α-MgCl2 (space group No. 166) / rVV10 (remark: without LO-TO splitting) / top optical phonon 334 cm⁻¹
Sr2Li2CoO2S2 (space group No. 139), -0.75% uniaxial strain along [001] / r²SCAN / density of states within about 0.2 eV of the Fermi level 0.221 states/eV per atom / spin polarisation near the Fermi level -75.76 % / largest spin moment on one atom 2.208 μB / energy relative to the unstrained cell 0.457 meV/atom / uniaxial stress, positive in tension -0.584 GPa
InAl4SbAs4 (space group No. 44), +0.5% biaxial strain in the (001) plane / r2SCAN+D3(BJ)-ATM / mean electronic relative permittivity 9.372 / long-wavelength refractive index (mean over directions) 3.061
Na2TaBiO6 (space group No. 146), +1.6% biaxial strain in the (0001) plane / DD-r2SCANH / calculated smallest direct gap 3.376 eV
K2CdF6 (space group No. 225), on the lattice of Rb2CdF6 / PBEsol (remark: without LO-TO splitting) / top optical phonon 465 cm⁻¹
TiNb2AlC2 (space group No. 156) / r²SCAN / density of states within about 0.4 eV of the Fermi level 0.333 states/eV per atom
KTlTeSe4 (space group No. 8), +0.8% biaxial strain in the (001) plane / PBEsol (remark: without LO-TO splitting) / top optical phonon 234 cm⁻¹
ZnSe (space group No. 225), +2% biaxial strain in the (001) plane / LDA (remark: without LO-TO splitting) / top optical phonon 128 cm⁻¹ [expt.: unstrained ZnSe (zinc blende, F-43m): highest zone-centre phonon 205 cm⁻¹ (powder, 300 K, Raman scattering)]
Nb2VMn3 (space group No. 123), +2% biaxial strain in the (110) plane / MACE-MPA-0 (machine-learned potential) (remark: without LO-TO splitting) / top optical phonon 265 cm⁻¹
ordered Cs0.4Li0.6I (space group No. 12) / HSE06 / calculated band gap 5.10 eV
TiRuNiZn (space group No. 47) / PBEsol / energy of formation -0.45 eV per atom
ScYO3 (space group No. 148) / r²SCAN (remark: without LO-TO splitting) / top optical phonon 620 cm⁻¹
ZnAlAsS (space group No. 160) / PBEsol on HSE06 bands+SOC / electron mobility at 300 K (mean over directions) 565.3 cm²/(V s) / electron mobility at 300 K (in the basal plane) 528.9 cm²/(V s) / electron mobility at 300 K (along c) 638.0 cm²/(V s) / electron mobility at 300 K (in the strained plane, on average) 528.9 cm²/(V s) / electron mobility at 300 K (normal to the strained plane) 638.0 cm²/(V s) / hole mobility at 300 K (mean over directions) 133.6 cm²/(V s)
MgCdO2 (space group Pmmn) / r²SCAN / volume 11.3 Å³ per atom
Sr2AsCl (space group No. 166), +3% biaxial strain in the (0001) plane / vdW-DF2 / energy relative to the unstrained cell 10.29 meV/atom / mean in-plane stress, positive in tension 1.688 GPa
Ag2Si (space group No. 166) / PBEsol / elastic constant C33 175.6 GPa / elastic constant C44 24.95 GPa / Drude plasma energy (mean over directions) 5.651 eV / Drude plasma energy (in the basal plane) 6.065 eV / Drude plasma energy (along c) 4.714 eV / resistivity times mean free path, ρλ (mean over directions) 14.78 10⁻¹⁶ Ω m²
Ba2ScLiO4 (space group P4/mmm) / r²SCAN / volume 17.0 Å³ per atom
CsNaS (space group No. 131) / LDA / calculated smallest direct gap 1.329 eV
Hf3TiCN3 (space group No. 221) / r2SCAN+SOC / volume 11.4 Å³ per atom
In2HfN2 (space group No. 166) / r2SCAN+rVV10+SOC / energy of formation -0.75 eV per atom
Sn2PtS4Se2 (space group P3m1), on the lattice of Ti2PtS4Se2 / HSEsol / calculated band gap 0.94 eV
SnPb3O4 (space group No. 107) / HSE06 (remark: without LO-TO splitting) / top optical phonon 507 cm⁻¹
Be2Zn4S2TeSe3 (space group No. 5) / PBEsol / energy of formation -0.68 eV per atom
chalcopyrite CuGaSe2 / MS1 / calculated band gap 0.41 eV [expt.: band gap 1.68 eV (chalcopyrite, 300 K)]